At the r²SCAN with the gap of HSE06, with independent particles level, cubic perovskite BaZrO₃ (gap: HSE06, wavelength: 450, height: 90) shows a largest principal refractive index at 450 nm of 2.11.

As measured, ZnTe (P63mc) has a band gap of 2.3 eV (nanostructure, micro-photoluminescence of single nanowires at room temperature). As measured, ZnTe (cubic, F-43m) has a density of 5.67 g/cm³ (single crystal). According to HSE06 hybrid DFT, wurtzite ZnTe has a computed E_g^dir of 2.18 eV, a computed band gap in the presence of spin-orbit coupling of 1.87 eV, a ρ_calc of 5.51 g/cm³ and a formation energy with respect to competing phases of 6 meV per atom.

According to r2SCAN meta-GGA, the (150) face of La₂InN (Cmcm) has a workfunction of 2.9 eV.

According to r2SCAN meta-GGA, the (110) face of KSr₈ (I4/mmm) has a surface energy per unit area of 0.3 J/m².

At the r²SCAN, from the optical spectrum level, HfNiBi (Pmma) shows an intraband plasma frequency of 4.66 eV.

At the HSE06 hybrid DFT level, Cu₂BeSiS₄ (I4̄) shows a computed E_g^dir of 2.99 eV.

At the Boltzmann equation in r²SCAN level, hexagonal GdInO₃ (remark: without scattering by spins) shows a lattice thermal conductivity anisotropy ratio κ_max/κ_min at 300 K (BTE, r2SCAN) of 1.13, a minimum over directions of the r2SCAN lattice thermal conductivity (LTC) at 300 K of 11.6 W/m·K and an average lattice thermal conductivity at 300 K from the Boltzmann transport equation with r2SCAN of 12.11 W/m·K.

At the r2SCAN meta-GGA level, the (101̄4) face of V₃Mn₃Si₂ (R32) shows a workfunction of 4.0 eV.

At the r2SCAN meta-GGA level, Cu2HfGa (P63/mmc) shows an average volume per atom of 15 Å³ per atom.

At the Boltzmann equation in r²SCAN level, Li2ZnSnTe4 (I-42m) shows a wave-like tunneling fraction of the lattice thermal conductivity at 300 K from the Boltzmann transport equation with r2SCAN of 1.00 %, a lattice thermal conductivity anisotropy ratio κ_max/κ_min at 300 K (BTE, r2SCAN) of 2.14, a minimum over directions of the lattice thermal conductivity κ_l at 300 K from r2SCAN Boltzmann transport of 3.75 W/m·K, a mean phonon Γ/ω at 300 K (r2SCAN BTE) of 1.30 % and a κ_l,avg at T = 300 K (r²SCAN) of 6.6 W/m·K.

At the r²SCAN+D4 level, the (10-17) surface of MoSeS (R3m) (remark: may be polar) shows a surface energy per unit area of 0.8 J/m².

According to r²SCAN+rVV10, SnGe2O6 (P42/mnm) has a ρ_calc of 6.56 g/cm³, a formation energy with respect to competing phases of 35 meV per atom and a cohesive energy of 5.07 eV/atom.